DFT results

WCoIr in Imm2, orthorhombic; HSE06 (remark: doubtful: it relaxed to a cell whose proportions differ from the given one's by over 8%); magnetic moment per atom 0.63 μB/atom
Mg<sub>4</sub>IrPtSi<sub>2</sub> in P-6m2, hexagonal; PBEsol; elastic modulus C<sub>33</sub> 161.9 GPa; elastic modulus C<sub>44</sub> 66.28 GPa; ν<sub>VRH</sub> 0.235; polycrystalline longitudinal sound velocity 5.544 km s⁻¹; aggregate shear-wave velocity V<sub>S</sub> 3.261 km s⁻¹; Debye temperature (elastic) 421.8 K
NiAl4Sn in P4/mmm; r2SCAN; enthalpy of formation -0.18 eV/atom
Hf<sub>2</sub>RhAu<sub>3</sub> in P4mm, tetragonal; HSE06; minimum optical phonon frequency ω<sub>min</sub> at the Γ point (imaginary modes negative) 70.73 cm⁻¹
KClF<sub>2</sub> in R-3m, rhombohedral; r²SCAN+D4; calculated bandgap energy 3.72 eV
CdSnAsSb in R3m, rhombohedral, uniaxial strain ∥ [0001]: +3%; r2SCAN; minimum optical phonon frequency ω<sub>min</sub> at the Γ point (imaginary modes negative) 40.05 cm⁻¹
Zn<sub>4</sub>SSe<sub>2</sub>Te in I-42m, tetragonal; PBEsol; volume 22.8 A^3/atom
Mn2B in I4/mcm; r²SCAN+rVV10; volume 8.5 A^3/atom [experiment: volume 9.29 Å³/atom (diffraction)]
ordered Sc<sub>0.5</sub>In<sub>0.5</sub>N in P3m1, trigonal, at 12 gigapascals; r2SCAN; cell length a 3.665 Å; lattice parameter c 4.559 Å; ρ 5.879 g/cm³; average nearest-neighbor distance ⟨d<sub>NN</sub>⟩ 2.116 Å; shortest In nearest-neighbour distance 2.116 Å; d<sub>max</sub> from In to its first coordination shell 2.279 Å
V<sub>2</sub>Ni<sub>4</sub>Al<sub>3</sub>Ga<sub>3</sub> in I4/mmm, tetragonal; PET-OMat-S (machine-learned potential); aggregate shear-wave velocity V<sub>S</sub> 2.970 km s⁻¹; Debye temperature (elastic) 423.1 K
ZrPdAg in I4mm, tetragonal; PET-OMAD-S (machine-learned potential); volume 17.5 A^3/atom
Sr<sub>4</sub>ZnIn in P4/mmm, tetragonal, +2.4% axial strain along [001] at fixed cross-section; HSE06; electronic DOS in a window of about ±0.2 eV centered on the Fermi energy 0.730 states/eV per atom; strain energy 1.880 meV atom⁻¹; applied uniaxial stress (σ > 0 for tension) 0.670 GPa